compound  space group  case  method  volume [Å³/atom]  measured
monoclinic CdSn5Te6  No. 12  (001) biaxial strain, ε = +1%  MACE-MPA-0 (machine-learned potential)  32.4  -
tetragonal Ta3Nb4Fe  No. 123  ISPIN = 1  PBEsol  16.6  -
cubic Y2Ir6B  No. 225  (001) biaxial strain, ε = +2%  r2SCAN  15.7  -
tetragonal SrMg2AgSi  No. 107  -  LDA  22.2  -
rhombohedral Sr2CaLaNi8  No. 160  under 4 GPa  PBEsol  15.1  -
NpN2  Fm-3m  -  r2SCAN  11.9  volume = 12.57 Å³/atom (298 K, diffraction)
MgTaRuCu  F-43m  -  PBEsol  14.8  -
rhombohedral Ag3Cu3Sn2  No. 160  under 6 GPa  PET-OMat-S (machine-learned potential)  16.1  -
Si2Te3  P1  -  PBEsol  26.0  -
trigonal TiMoReTe6  No. 156  -  rVV10  27.2  -
AuBe5-type UNi5  -  (001) biaxial strain, ε = +2%  MACE-MPA-0 (machine-learned potential)  13.3  -
orthorhombic SnHg3Se2Te2  No. 35  -  BEEF-vdW  35.2  -